Computed values

Within HSE, a gallium-on-molybdenum substitution in scheelite-type CaMoO4 in #88 (1 in 4) is found to have a theoretical largest energy gap near the Fermi level of 2.374 eV, a theoretical HOMO-LUMO gap of 0.389 eV, a net μ_spin per cell of 3 μ_B and a maximum site-projected spin moment of 0.608 μ_B. Experiment gives undoped CaMoO4 (tetragonal scheelite, I41/a) a band gap of 4.5 eV (single crystal, optical absorption).
Ga substituting for B in LiSrBO3 in P21/c (1 in 4) was studied in DD-PBE0, where its theoretical largest energy gap near the Fermi level equals 7.050 eV and its theoretical HOMO-LUMO gap equals 7.050 eV. Experimentally, LiSrBO3 (P21/c) has an optical gap of 5.81 eV (powder, Gd-doped phosphor study, sol-gel, diffuse reflectance).
TlPO3 in P21/c was studied in HSE, where its theoretical largest energy gap near the Fermi level equals 5.035 eV and its theoretical HOMO-LUMO gap equals 5.035 eV.
Within evGW0@r2SCAN, sinoite (N2OSi2) is found to have a theoretical largest energy gap near the Fermi level of 7.368 eV and a theoretical HOMO-LUMO gap of 7.368 eV.
Sb substituting for As (site 2 of 6) in In7PAs6 in P1 (1 in 12) was studied in HSE, where its theoretical largest energy gap near the Fermi level equals 0.445 eV and its theoretical HOMO-LUMO gap equals 0.445 eV.
Within B3LYP, Ti substituting for Y in Y3ScO6 in R-3 (1 in 12) is found to have a theoretical largest energy gap near the Fermi level of 3.221 eV, a theoretical HOMO-LUMO gap of 3.221 eV, a net μ_spin per cell of 1 μ_B and a maximum site-projected spin moment of 0.755 μ_B.
Cl4Cs2I2Pd in #139 was studied in DD-r2SCANH, where its theoretical largest energy gap near the Fermi level equals 1.694 eV and its theoretical HOMO-LUMO gap equals 1.694 eV.
Within rSCAN, a neutral sulfur-on-iridium antisite defect in GaIrS in #31 (24-atom cell) is found to have a theoretical largest energy gap near the Fermi level of 0.353 eV and a theoretical HOMO-LUMO gap of 0.000 eV.
Ag2GeIn2O6 in #12 was studied in r2SCAN+D3(BJ), where its theoretical largest energy gap near the Fermi level equals 1.010 eV and its theoretical HOMO-LUMO gap equals 1.010 eV.
Within r²SCAN, Br2CaH2O2Pb in #8 is found to have a theoretical largest energy gap near the Fermi level of 3.709 eV and a theoretical HOMO-LUMO gap of 3.709 eV.
Within PBE0-1/3, Ag2Se3Sn in #8 is found to have a theoretical largest energy gap near the Fermi level of 2.083 eV and a theoretical HOMO-LUMO gap of 2.083 eV. In experiments on Ag2Se3Sn (phase not stated), the band gap is 0.84 eV (77 K, photoelectric measurements).
A neutral tellurium-on-cadmium antisite defect (site 3 of 4) in Cd2Se3TeZn2 in #6 (32-atom cell) was studied in HSE, where its theoretical largest energy gap near the Fermi level equals 0.388 eV and its theoretical HOMO-LUMO gap equals 0.000 eV.